Computed values

Within DFT-LDA, lanthanum dititanate pyrochlore (+1% [110] uniaxial strain) is found to have an average volume per atom of 12 Å³/atom. In the lab, unstrained La2Ti2O7 (P21) shows a volume of 12.65 Å³/atom (diffraction).
Pb2AlNbO6 in No. 25 was studied in DFT (PBEsol) (remark: doubtful), where its electron band mass equals 1.25 mₑ.
Within PET-OMat-S (machine-learned potential), Mg3Zn3TeS2Se3 in No. 157 is found to have an elastic tensor component C44 of 16.66 GPa, a ν (Hill average) of 0.324, a longitudinal wave velocity of the polycrystalline aggregate of 4.467 km s⁻¹, a polycrystalline transverse sound velocity of 2.277 km s⁻¹ and a Debye characteristic temperature from elastic data of 259.8 K.
D023 MnPd3 in No. 139 ((100)-layered antiferromagnetic order) was studied in PW91, where its magnetic moment equals 0.0 Bohr magnetons per atom.
ZrVF6 in No. 225 was studied in DFT (PBE), where its average volume per atom equals 17 Å³/atom. Experiment gives it a volume of 16.74 Å³/atom (diffraction).
Within MACE-MPA-0 (machine-learned potential), MoOs2Al in No. 225 is found to have a bulk elastic modulus of 364 GPa.
Within DFT (PBE), In4AlP5 in No. 160 (under biaxial strain of -1% in the (0001) plane) is found to have an a-axis length of 4.104 Å, a c of 51.11 Å, a ρ of 4.285 g/cm^3, an average nearest-neighbour interatomic distance of 2.501 Å, a minimum first-shell distance around In of 2.541 Å and a longest In bond length in the first coordination shell of 2.587 Å.
bismuth oxyselenide in No. 139 was studied in DFT (PBE), where its computed minimum vertical band gap equals 1.301 eV.
Li2TaNbO6 in No. 148 was studied in DFT (PBE), where its electron band mass equals 0.63 mₑ.
InFeCrO4 in No. 160 was studied in DFT (PBE) (remark: doubtful), where its electronic DOS in a window of about ±0.2 eV centered on the Fermi energy equals 0.646 states/eV per atom.
Within DFT (PBE), NbZrCrN3 in I4mm is found to have an electronic DOS in a window of about ±0.4 eV centered on the Fermi energy of 0.405 states/eV per atom.
Within LAK, Ti2HfCN2 in No. 139 (remark: doubtful: it includes the strain energy of another functional's geometry) is found to have a formation energy of -1.5 eV atom⁻¹.
BST50 in No. 107 was studied in rigid-ion Morse (force field) (remark: doubtful), where its average volume per atom equals 12 Å³/atom.
ScBa2BiO6 in No. 123 ((001) plane strained biaxially by +4.5%, remaining dimensions unchanged) was studied in DFT (PBEsol), where its computed band gap equals 0.0 eV.
MnNi2Sb in No. 131 was studied in PET-OMat-S (machine-learned potential) (remark: not the ground state), where its bulk elastic modulus equals 121 GPa.
Hf4Si3Ge in P2/m was studied in PET-OMat-S (machine-learned potential), where its bulk elastic modulus equals 118 GPa.